Simulation summary

cubic boron monoarsenide, ε$_{biax}$ = +1.2% in the (111) plane / PBE / volume per atom: 14.3 Å3/atom; vs experimental value: unstrained BAs (F-43m): volume = 13.63 Å³/atom (diffraction)